{"formula": "Al3BN2P2", "sg": "P-4m2", "case": "+0.8% biaxial strain in the (001) plane", "xc": "GW (G₀W₀@PBE)", "calculated bandgap energy [eV]": 1.33}
{"formula": "scheelite-type VLuO₄", "observed": "VLuO4 (I41/amd): band gap = 3.76 eV (optical absorption)", "xc": "DD-r2SCANH", "calculated bandgap energy [eV]": 4.82}
{"formula": "aluminum niobium oxide AlNbO₄", "sg": "F-43m", "case": "on the lattice of AlVO4", "xc": "DFT-HSE06", "calculated bandgap energy [eV]": 6.68}
{"formula": "potassium sodium titanium fluoride KNaTiF₆", "sg": "P312", "xc": "r2SCAN+SOC", "calculated bandgap energy [eV]": 5.63}